rev-vdW-DF2+U gives gadolinium orthotantalate in P2/c (+2% biaxial strain in the (001) plane) a magnetization M of 1.2 Bohr magnetons per atom. Experiment gives unstrained GdTaO4 (C2/c) a saturation moment per atom of 1.147 μB (powder, saturating magnetisation at 2 K and 9 T).
DFT-LDA gives CoSnTa in F-43m (on the lattice of VCoSn) a magnetization M of 0.0 Bohr magnetons per atom.
rev-vdW-DF2 predicts that Hf3Rh2Pt in P4/mmm (remark: doubtful) has a near-Fermi-level density of states (DOS, window half-width ≈ 0.2 eV) of 0.922 states/eV per atom.
DFT (PBEsol) gives V3Ni in Pm-3n a near-Fermi-level density of states (DOS, window half-width ≈ 0.4 eV) of 1.323 states/eV per atom.
DFT (PBEsol) gives BaLaCd2Sn2 in P-3m1 a mass density of 6.861 g/cm³, a mean distance to the closest neighbouring atom of 3.057 Å, a lattice parameter a of 4.911 Å, a c lattice constant of 8.558 Å and an average Cd-site bond length (3 nearest neighbors) of 2.858 Å.
MS0 gives MnNiPtAl in F-43m a magnetization M of 1.3 Bohr magnetons per atom.
PET-OMat-S (machine-learned potential) predicts that Lu2CoNi3 in R-3m has a polycrystalline shear modulus in the Voigt-Reuss-Hill approximation of 53.23 GPa, a Young's modulus (Voigt–Reuss–Hill average) of 140.3 GPa, a C11 of 204.5 GPa, a C12 of 95.69 GPa, a C13 of 85.08 GPa and a C33 of 216.6 GPa.
MACE-MPA-0 (machine-learned potential) predicts that AgGaHg2Te4 in I-42m (remark: without LO-TO splitting) has a highest Γ-point phonon frequency of 165 cm⁻¹.
r²SCAN+SOC predicts that Al4B2As3Sb3 in P3m1 has a V/N of 23 A^3/atom.
DFT (r2SCAN) predicts that BaRb2Se4Th in P2/m has a lowest ω_opt(Γ) (< 0 if imaginary) of 44.62 cm⁻¹, an ε∞ (isotropic average) of 4.440 and a n∞ (orientational average) of 2.107.
DFT (r2SCAN) predicts that Cu3Sn in P63/mmc (+3% biaxial strain in the (11-20) plane, other dimensions held) has a lowest ω_opt(Γ) (< 0 if imaginary) of 81.47 cm⁻¹.
r²SCANh gives Cu2GaInSe4 in I-42m (on the lattice of Cu2InGaS4) a calculated direct band gap of 1.294 eV.
DFT (PBEsol) gives Ga2Hf3Ru4Sc3 in I4/mmm a polycrystalline P-wave velocity of 5.030 km/s, an aggregate shear-wave velocity VS of 2.779 km/s and a Debye temperature derived from elastic moduli of 360.0 K.
DFT (PBEsol) gives BaGe2Pt3 in P6/mmm a lowest ω_opt(Γ) (< 0 if imaginary) of 37.74 cm⁻¹.
DFT (r2SCAN) predicts that Ba2Rh2Zn in R-3m has a V/N of 33 A^3/atom.
rVV10 predicts that N2Y2Zr in R-3m (remark: without LO-TO splitting) has a highest Γ-point phonon frequency of 442 cm⁻¹.
hybrid DFT (HSE06) gives wurtzite GaAs in P63mc (-1.5% biaxial strain in the (11-20) plane) a lowest ω_opt(Γ) (< 0 if imaginary) of 57.56 cm⁻¹.
hybrid DFT (HSE06) predicts that Al5Sb3Se3 in Pmm2 has a formation energy of -0.6 eV per atom.
LDA+U gives Rb3VO4 in I-42m (on the lattice of K3VO4) a lowest ω_opt(Γ) (< 0 if imaginary) of -68.05 cm⁻¹, an ε∞ (isotropic average) of 3.023, a n∞ (orientational average) of 1.739 and a birefringence Δn (ne − no) of 0.001.
hybrid DFT (HSE06) predicts that ordered Mg0.2Zn0.8S in I-4m2 has a conduction-band effective mass of 0.21 m_0.
DFT-LDA predicts that tungsten(IV) oxide in Fm-3m (-1% biaxial strain in the (001) plane) has a near-Fermi-level density of states (DOS, window half-width ≈ 0.2 eV) of 1.277 states/eV per atom, an average vF of 2.105 10⁵ m/s, an elastic strain energy of -0.287 meV atom⁻¹ and a direction-averaged in-plane stress σip (positive for tension) of 0.349 GPa.
DFT (PBEsol) gives N6Ti2VZr3 in P-3m1 a C33 of 468.8 GPa, a C44 of 205.6 GPa, a polycrystalline Poisson's ratio ν (Hill average) of 0.249, a polycrystalline P-wave velocity of 8.677 km/s, an aggregate shear-wave velocity VS of 5.013 km/s and a Debye temperature derived from elastic moduli of 759.0 K.
DFT (r2SCAN) gives Cd2Zn3SSe4 in R3m (-1.5% biaxial strain in the (11-20) plane) a lowest ω_opt(Γ) (< 0 if imaginary) of 26.76 cm⁻¹.
PET-OMat-S (machine-learned potential) gives BaAuGe2 in R-3m a V/N of 26 A^3/atom.
hybrid DFT (HSE06) gives hexagonal cadmium(II) selenide (+1.6% biaxial strain in the (11-20) plane, other dimensions held) a calculated E_gap of 1.4 eV. When unstrained CdSe (hexagonal, P63mc) is measured, the band gap is 1.74 eV.
DFT (PBEsol) predicts that BrClH2O2PbSr in Cm (+1% uniaxial strain along [100]) (remark: without LO-TO splitting) has a highest Γ-point phonon frequency of 3613 cm⁻¹.
DFT (PBEsol) gives Ga2N5ScY2 in R3m a lowest ω_opt(Γ) (< 0 if imaginary) of 12.88 cm⁻¹, an ε∞ (isotropic average) of 7.187 and a n∞ (orientational average) of 2.681.
r²SCAN+rVV10 predicts that Fe4PdTa in F-43m has a V/N of 13 A^3/atom.
MACE-MPA-0 (machine-learned potential) gives LiBaSeH in P4/nmm a V/N of 24 A^3/atom.
DFT (PBEsol) gives Au2InPd in F-43m (remark: without LO-TO splitting) a highest Γ-point phonon frequency of 147 cm⁻¹.
hybrid DFT (HSE06) predicts that Ag3Zr2 in P4/nmm has a near-Fermi-level density of states (DOS, window half-width ≈ 0.2 eV) of 0.505 states/eV per atom.
hybrid DFT (HSE06) gives TaW in P4/nmm (remark: doubtful: it includes the strain energy of another functional's geometry) a formation energy of -0.1 eV per atom.